Computed values

Calculations on Al3NiAg (R3m) with PBE yield a theoretical density of 5.343 g/cm³, an average nearest-neighbor distance of 2.650 Å, a lattice constant a of 2.851 Å and an average distance from the Ni site to its 12 nearest neighbors of 2.719 Å.
Calculations on VBiAs2Cl2 (Pm) with PBE+D3(BJ) yield a theoretical density of 5.614 g/cm³, an average nearest-neighbor distance of 2.490 Å, a lattice constant a of 6.102 Å, a b-axis length of 3.495 Å, a lattice constant c of 6.667 Å and a β (conventional cell) of 90.91 °.
Calculations on NiVAsO6 (Cc) with PBEsol yield a theoretical density of 4.136 g/cm³, an average nearest-neighbor distance of 1.719 Å, a lattice constant a of 9.910 Å, a b-axis length of 8.844 Å, a lattice constant c of 5.467 Å and a β (conventional cell) of 109.9 °.
Calculations on RuRe (R-3m) with PBE yield a theoretical density of 16.59 g/cm³, an average nearest-neighbor distance of 2.727 Å, a lattice constant a of 2.731 Å, a lattice constant c of 13.35 Å and a d_min(Ru–any atom) of 2.727 Å.
Calculations on chalcopyrite MgSiAs2 (I-42d) with PBEsol yield a theoretical density of 3.603 g/cm³, an average nearest-neighbor distance of 2.421 Å, a lattice constant a of 5.932 Å, a lattice constant c of 10.59 Å and an average distance from the As site to its 2 nearest neighbors of 2.356 Å. Measurements on MgSiAs2 (I-42d) find a = 5.908, c = 10.6 Å.
Calculations on L12 CrPt3 (Pm-3m) with PBEsol yield a theoretical density of 18.40 g/cm³, an average nearest-neighbor distance of 2.729 Å, a lattice constant a of 3.860 Å and an average distance from the Cr site to its 12 nearest neighbors of 2.729 Å. When CrPt3 (Pm-3m) is measured, a = 3.873 Å (diffraction).
Calculations on AlGaInP3 (P6_3mc) with r²SCAN yield a theoretical density of 3.808 g/cm³, an average nearest-neighbor distance of 2.396 Å, a lattice constant a of 3.955 Å, a lattice constant c of 19.60 Å and an average distance from the P site to its 4 nearest neighbors of 2.433 Å.
Calculations on copper metastannate (Pca2_1) with PBEsol yield a theoretical density of 7.051 g/cm³, an average nearest-neighbor distance of 2.014 Å, a lattice constant a of 5.132 Å, a b-axis length of 8.051 Å, a lattice constant c of 5.249 Å and an average distance from the Cu site to its 5 nearest neighbors of 2.042 Å.
With PBE, we obtain for L11 CoPt (R-3m) a theoretical density of 15.50 g/cm³, an average nearest-neighbor distance of 2.659 Å, a lattice constant a of 2.701 Å, a lattice constant c of 12.92 Å and an average distance from the Co site to its 12 nearest neighbors of 2.680 Å. As measured, CoPt (P4/mmm) has a density of 15.5 g/cm³ (permanent magnet grade).
Calculations on Al2B4N3Sb3 (P3m1) with rev-vdW-DF2 yield a theoretical density of 5.030 g/cm³, an average nearest-neighbor distance of 2.023 Å, a lattice constant a of 3.043 Å, a lattice constant c of 20.77 Å and a mean first-shell distance ⟨R⟩ for the Sb site of 3.075 Å.
Calculations on indium monophosphide (R-3m) with PBE yield a theoretical density of 4.533 g/cm³, an average nearest-neighbor distance of 2.415 Å, a lattice constant a of 4.201 Å, a lattice constant c of 20.96 Å and an average distance from the In site to its 4 nearest neighbors of 2.667 Å. As measured, InP (F-43m) has a density of 4.79 g/cm³ (300 K).
With PBE+D3(BJ), we obtain for Ta2Re2S5Se3 (Pm) a theoretical density of 8.416 g/cm³, an average nearest-neighbor distance of 2.435 Å, a lattice constant a of 5.583 Å, a b-axis length of 3.226 Å, a lattice constant c of 12.40 Å and a β (conventional cell) of 90.08 °.